Calculated properties

Q: What does PBEsol give for BiInS$_{2}$ (space group No. 160) (remark: without LO-TO splitting)?
A: The top zone-centre optical mode is 228 cm^-1.

Task: estimate the r²SCAN result for In$_{2}$NiPd (space group No. 123) (remark: without LO-TO splitting).
Answer: top zone-centre optical mode 190 cm^-1

Task: estimate the r2SCAN+D3(BJ) result for 4H-tin(IV) sulfide (shear strain of +5.4% between the [0001] and [1$\bar{1}$00] directions) (remark: without LO-TO splitting).
Answer: top zone-centre optical mode 363 cm^-1
In the lab, unstrained SnS2 (P-3m1) shows a highest zone-centre phonon of 339 cm⁻¹ (single crystal, room-temperature far-infrared reflectivity).

Q: What does SevenNet-0 (machine-learned potential) give for BaSr3O4 (space group Pm-3m) (+2% biaxial strain in the (001) plane, other dimensions held) (remark: without LO-TO splitting)?
A: The top zone-centre optical mode is 272 cm^-1.

Task: estimate the r²SCAN result for antiperovskite Ca3SnO (space group Pm-3m) (+1.5% biaxial strain in the (111) plane) (remark: without LO-TO splitting).
Answer: top zone-centre optical mode 287 cm^-1

Task: estimate the SevenNet-0 (machine-learned potential) result for NiAg2In4 (space group R-3m) (remark: without LO-TO splitting).
Answer: top zone-centre optical mode 174 cm^-1

Task: estimate the PET-OMat-S (machine-learned potential) result for LaNiBi (space group F-43m) (remark: without LO-TO splitting).
Answer: top zone-centre optical mode 132 cm^-1

Task: estimate the PBEsol result for AlReSn (space group No. 107) (remark: without LO-TO splitting).
Answer: top zone-centre optical mode 357 cm^-1

Q: What does PBEsol give for Au$_{4}$Ti (space group No. 87) (remark: without LO-TO splitting)?
A: The top zone-centre optical mode is 208 cm^-1.

Q: What does PBEsol give for La2PdZnAs2O2 (space group P-4m2) (+1.6% uniaxial strain along [100], other dimensions held) (remark: without LO-TO splitting)?
A: The top zone-centre optical mode is 410 cm^-1.

Task: estimate the PBEsol result for ordered SrSe$_{0.75}$Te$_{0.25}$ (space group No. 139) (remark: without LO-TO splitting).
Answer: top zone-centre optical mode 168 cm^-1

Task: estimate the HSE12s result for CsCl-type MnRh (remark: doubtful; without LO-TO splitting).
Answer: top zone-centre optical mode 219 cm^-1

Task: estimate the HSE06 result for MgNi$_{2}$Y$_{2}$ (space group No. 71) (under 1.5 GPa pressure) (remark: without LO-TO splitting).
Answer: top zone-centre optical mode 276 cm^-1

Q: What does PBEsol give for Ca$_{2}$O$_{6}$RuZn (space group No. 87) (remark: without LO-TO splitting)?
A: The top zone-centre optical mode is 742 cm^-1.

Task: estimate the GAM result for Ag4Al (space group Immm) (remark: without LO-TO splitting).
Answer: top zone-centre optical mode 240 cm^-1

Task: estimate the HSE06+D3 result for AlS$_{3}$Si (space group No. 162) (keeping the InSiS$_{3}$ lattice) (remark: without LO-TO splitting).
Answer: top zone-centre optical mode 627 cm^-1

Q: What does r²SCAN give for ordered In$_{0.5}$Sc$_{0.5}$BN$_{2}$ (space group No. 121) (keeping the InGaB$_{2}$N$_{4}$ lattice) (remark: without LO-TO splitting)?
A: The top zone-centre optical mode is 906 cm^-1.

Q: What does PET-OMAD-S (machine-learned potential) give for Cd$_{2}$HgS$_{2}$Se (space group No. 160) (remark: without LO-TO splitting)?
A: The top zone-centre optical mode is 276 cm^-1.

Task: estimate the r²SCAN result for CGe$_{2}$Si$_{2}$Sn (space group No. 119) (remark: without LO-TO splitting).
Answer: top zone-centre optical mode 528 cm^-1

Q: What does PBEsol give for CHf$_{4}$N$_{3}$ (space group No. 47) (remark: without LO-TO splitting)?
A: The top zone-centre optical mode is 624 cm^-1.

Q: What does LDA give for Se$_{2}$SnSr (space group No. 166) (remark: without LO-TO splitting)?
A: The top zone-centre optical mode is 153 cm^-1.

Q: What does PBEsol give for B$_{4}$HfLu (space group No. 47) (remark: without LO-TO splitting)?
A: The top zone-centre optical mode is 808 cm^-1.

Task: estimate the PBEsol result for InLaSiSn (space group No. 47) (remark: without LO-TO splitting).
Answer: top zone-centre optical mode 200 cm^-1

Task: estimate the MACE-MPA-0 (machine-learned potential) result for Cu$_{2}$NiO$_{4}$Si (space group No. 10) (-0.8% [001] uniaxial strain) (remark: without LO-TO splitting).
Answer: top zone-centre optical mode 731 cm^-1

Q: What does PBEsol give for Cu$_{3}$Mg$_{2}$S$_{4}$Te (space group No. 160) (-1.5% [0001] uniaxial strain) (remark: without LO-TO splitting)?
A: The top zone-centre optical mode is 409 cm^-1.

Q: What does PBEsol give for TlSe-type TlInTe2 (space group I4/mcm) (remark: without LO-TO splitting)?
A: The top zone-centre optical mode is 182 cm^-1.

Task: estimate the r²SCAN result for Al$_{2}$GeSe (space group No. 122) (remark: without LO-TO splitting).
Answer: top zone-centre optical mode 395 cm^-1

Q: What does SevenNet-l3i5 (machine-learned potential) give for Co$_{2}$GaY$_{3}$ (space group No. 123) (-0.75% biaxial strain parallel to (001)) (remark: without LO-TO splitting)?
A: The top zone-centre optical mode is 190 cm^-1.

Task: estimate the r²SCAN result for L12 FePd3 (space group Pm-3m) (at 2.5 GPa) (remark: without LO-TO splitting).
Answer: top zone-centre optical mode 225 cm^-1

Q: What does HSE06 give for Ag$_{2}$As$_{3}$CuSr$_{3}$ (space group No. 155) (under 2 GPa pressure) (remark: without LO-TO splitting)?
A: The top zone-centre optical mode is 225 cm^-1.

Q: What does r2SCAN+D3(BJ) give for ordered SbSI$_{0.75}$Cl$_{0.25}$ (space group No. 8) (keeping the Sb$_{4}$Se$_{4}$I$_{3}$Cl lattice) (remark: doubtful: the cells may differ in a second way, such as a distortion that only some of them made, so their differences needn't come from the stated change; without LO-TO splitting)?
A: The top zone-centre optical mode is 271 cm^-1.

Q: What does PBEsol give for O$_{8}$Pb$_{3}$Ta$_{2}$ (space group No. 166) (remark: without LO-TO splitting)?
A: The top zone-centre optical mode is 875 cm^-1.